DFT results

With PET-MAD-S 1.6 (machine-learned potential), we obtain for AlGaLi<sub>2</sub>O<sub>4</sub> (C2/m) ((001) in-plane biaxial strain of +1%) an average volume per atom of 8.5 Å³/atom.

Calculations on ordered Si<sub>0.5</sub>Ge<sub>0.125</sub>Sn<sub>0.375</sub> (Cm) (ε_[100] = -1%, uniaxial) with DFT-r2SCAN yield an average volume per atom of 25.4 Å³/atom.

Calculations on GaInSeTe (P-6m2) with PBE+D3 yield an average volume per atom of 30.9 Å³/atom.

Calculations on B2 ScRu (Pm-3m) (+3% uniaxial strain along [110]) with SevenNet-l3i5 (machine-learned potential) yield an average volume per atom of 16.7 Å³/atom. When unstrained ScRu (Pm-3m) is measured, the volume is 16.43 Å³/atom (diffraction).

With DFT-PBE, we obtain for Ga<sub>2</sub>AlP<sub>3</sub>O<sub>12</sub> (C2) an average volume per atom of 13.6 Å³/atom.

Calculations on BaFeInF₇ (#15) with PBE+U yield an average volume per atom of 15.0 Å³/atom.

Calculations on GaCu<sub>2</sub>ScO<sub>4</sub> (P-3m1) (ε_[0001] = -1.6%, uniaxial) with MACE-MPA-0 (machine-learned potential) yield an average volume per atom of 12.4 Å³/atom.

Calculations on platinum silicide (P6<sub>3</sub>mc) with PET-MAD-S 1.6 (machine-learned potential) (remark: doubtful: it relaxed to a cell whose proportions differ from the given one's by over 8%) yield an average volume per atom of 19.6 Å³/atom. When PtSi (Pnma) is measured, the volume is 14.95 Å³/atom (diffraction).

With SevenNet-l3i5 (machine-learned potential), we obtain for InAuAs<sub>2</sub> (P4/mmm) an average volume per atom of 21.4 Å³/atom.

Calculations on PbScPI<sub>2</sub> (P-6m2) with r2SCAN+rVV10 yield an average volume per atom of 39.3 Å³/atom.

Calculations on GaIn<sub>2</sub>P<sub>3</sub> (P3m1) with DFT-r2SCAN yield an average volume per atom of 23.9 Å³/atom.

With DFT-r2SCAN, we obtain for ordered Mg<sub>0.25</sub>Cd<sub>0.75</sub>Se (Amm2) (ε_[100] = -3%, uniaxial) an average volume per atom of 28.0 Å³/atom.

With DFT-PBEsol, we obtain for SiZrCN (P4/mmm) an average volume per atom of 11.0 Å³/atom.

With PET-MAD-S 1.6 (machine-learned potential), we obtain for Nb<sub>4</sub>CN<sub>3</sub> (P-3m1) ((11-20) in-plane biaxial strain of -2.4%) an average volume per atom of 10.5 Å³/atom.

Calculations on AgInSb2 (P-6m2) with DFT (LDA) yield an average volume per atom of 25.3 Å³/atom.

With MACE-MPA-0 (machine-learned potential), we obtain for scandium tantalate (Cmmm) an average volume per atom of 12.2 Å³/atom.

Calculations on SnInCu (I4mm) (under an applied pressure of 2 GPa) with DFT-r2SCAN yield an average volume per atom of 20.1 Å³/atom.

With PET-OMAD-S (machine-learned potential), we obtain for BaZrAl4Ge4 (P2/m) (-1.5% biaxial strain in the (001) plane) an average volume per atom of 20.9 Å³/atom.

With PET-OMat-S (machine-learned potential), we obtain for W2Ta (I4/mmm) an average volume per atom of 16.8 Å³/atom.

Calculations on monoclinic ZrO2 (P21/c) with DFT-PBEsol yield an average volume per atom of 11.6 Å³/atom. In experiments on it, the volume is 11.72 Å³/atom (diffraction).

With MACE-MPA-0 (machine-learned potential), we obtain for Pb2HfTiO6 (P4/mmm) (at 2.5 GPa) an average volume per atom of 13.3 Å³/atom.

With PET-OMat-S (machine-learned potential), we obtain for InGa<sub>2</sub>N<sub>3</sub> (P-3m1) an average volume per atom of 10.9 Å³/atom.

With CHGNet 0.3.0 (machine-learned potential), we obtain for Cs2AgBiCl6 double perovskite (Fm-3m) (-2.4% biaxial strain in the (111) plane) an average volume per atom of 32.4 Å³/atom. Experiment gives unstrained Cs2AgBiCl6 (Fm-3m) a volume of 31.43 Å³/atom (293 K, diffraction).

With DFT-PBEsol, we obtain for In<sub>6</sub>GaP<sub>7</sub> (R3m) ((0001) in-plane biaxial strain of -2.4%) an average volume per atom of 23.8 Å³/atom.

Calculations on Au (Fm-3m) with PW91 yield an average volume per atom of 18.2 Å³/atom. Experiment gives Au (Fm-3m) a volume of 16.96 Å³/atom (diffraction).

Calculations on tungsten dioxide (Cmcm) with DFT-PBE yield an average volume per atom of 9.8 Å³/atom. In the lab, WO2 (P21/c) shows a volume of 11.09 Å³/atom (diffraction).

Calculations on gamma-TiH (P42/mmc) (at 2.5 GPa) with DFT-PBE yield an average volume per atom of 9.8 Å³/atom.

With PET-OMat-S (machine-learned potential), we obtain for cesium lead chloride (I4/mcm) an average volume per atom of 36.7 Å³/atom. Experiment gives CsPbCl3 (Pm-3m) a volume of 35.22 Å³/atom (diffraction).

With PBE+D3(BJ), we obtain for BiSbSeTe<sub>2</sub> (P2/m) an average volume per atom of 30.8 Å³/atom.

Calculations on CdZn3O4 (P3m1) with AM05 yield an average volume per atom of 12.9 Å³/atom.

With DFT-PBE, we obtain for LaYAl2O6 (I-42m) an average volume per atom of 10.7 Å³/atom.

With PET-OMAD-S (machine-learned potential), we obtain for GeSiCSn (Pmm2) an average volume per atom of 18.1 Å³/atom.